Simulation summary

1. AlBAs₂ in C2/m: rev-vdW-DF2 D_calc 4.408 g/cm³, mean distance to the closest neighbouring atom 2.119 Å, lattice parameter along the a axis 25.22 Å, length of lattice vector b 3.569 Å, cell parameter along the c axis 6.360 Å, lattice angle β of the conventional cell 98.92 degrees
2. Be₃ZnO₄ in Amm2: DFT (PBEsol) computed electronic band gap 3.43 eV
3. tetragonal LLTO (LiLaTi₂O₆): MACE-MPA-0 (machine-learned potential) (remark: without LO-TO splitting) highest phonon wavenumber at q = 0 (without LO–TO splitting) 792 1/cm
4. SnGe₂S₃ in Cm: r2SCAN meta-GGA computed smallest direct gap 0.538 eV
5. TiPtS₂Se₂ in P2/m: r2SCAN meta-GGA (remark: doubtful: the gap is so narrow that the bands may be inverted) hole conductivity effective mass (directional harmonic mean) 0.379 m₀
6. TiHfCN in P4/mmm: DFT (PBEsol) mean density of states in a window of roughly ±0.2 eV centred on EF 0.290 states/eV per atom, mean carrier speed at the Fermi energy 6.756 10⁵ m/s
7. ordered Ga₀.₈₇₅Al₀.₁₂₅P₀.₇₅Sb₀.₂₅ in Pm, biaxially strained by -1% in the (001) plane: MACE-MPA-0 (machine-learned potential) total energy per atom referenced to zero strain 1.704 meV per atom, avg. in-plane stress (+ = tension) -1.195 GPa
8. W₂MoO₉ in Cmmm: DFT (PBE) (remark: doubtful: the gap is so narrow that the bands may be inverted) average electron effective mass 0.23 m₀
9. MnCoPtNi in Imma, biaxially strained by -1% in the (001) plane: MACE-MPA-0 (machine-learned potential) total energy per atom referenced to zero strain 3.480 meV per atom, avg. in-plane stress (+ = tension) -4.382 GPa
10. Cd₂ZnTe₃ in Imm2: PET-MAD-S 1.6 (machine-learned potential) cell volume per atom 32.8 Å^3/atom
11. chalcopyrite cadmium germanium arsenide in I4̄2d, biaxially strained by +0.75% in the (001) plane: r2SCAN meta-GGA total energy per atom referenced to zero strain 0.679 meV per atom, avg. in-plane stress (+ = tension) 0.584 GPa
12. Ru₂SiO in P6̄m2: r²SCAN+rVV10 computed electronic band gap 0.00 eV
13. WC-type niobium mononitride, uniaxially strained by +1% along [0001], zero transverse strain: r2SCAN meta-GGA mean density of states in a window of roughly ±0.2 eV centred on EF 0.077 states/eV per atom, total energy per atom referenced to zero strain 2.656 meV per atom, axial stress under uniaxial loading (tensile positive) 7.851 GPa
14. HgSO4 in F-43m, at 8 GPa: PBE+SOC average electron effective mass 0.51 m₀
15. Ag₃CuI₄ in P4̄3m, biaxially strained by +2.4% in the (110) plane: HSE03 computed electronic band gap 2.15 eV
16. InGaS₃ in Cm, +1.5% (010) biaxial strain, out-of-plane dimension fixed: DFT-LDA hole conductivity effective mass (directional harmonic mean) 0.977 m₀, total energy per atom referenced to zero strain 4.095 meV per atom, avg. in-plane stress (+ = tension) 2.225 GPa
17. InGaAsSb in Pmm2, +1.5% biaxial strain in the (001) plane, other dimensions held: DFT (PBEsol) (remark: without LO-TO splitting) highest phonon wavenumber at q = 0 (without LO–TO splitting) 218 1/cm
18. ordered In₀.₅GaAl₀.₅Se₃ in R3, biaxially strained by -1.6% in the (0001) plane: DFT (PBEsol) total energy per atom referenced to zero strain 5.497 meV per atom, avg. in-plane stress (+ = tension) -2.531 GPa
19. cubic SZO in Pm3̄m: TPSS cell volume per atom 14.4 Å^3/atom; vs measured: SrZrO3 (Pnma): volume 13.79 Å³/atom (diffraction)
20. HgSCl in P2₁/m: PET-OMat-S+D3(BJ) (machine-learned potential) cell volume per atom 25.2 Å^3/atom
21. TiSiC2 in P3m1, +1.5% biaxial strain in the (0001) plane: DFT (PBEsol) average electron effective mass 0.26 m₀
22. aluminum antimonate in P3₁21, under an applied pressure of 3 GPa: DFT (PBE) computed smallest direct gap 2.610 eV
23. Hf₂WC₃ in I4/mmm: optB88-vdW mean density of states in a window of roughly ±0.2 eV centred on EF 0.356 states/eV per atom
24. Ba2ZrTiO6 in P4/mmm: AM05 cell volume per atom 13.8 Å^3/atom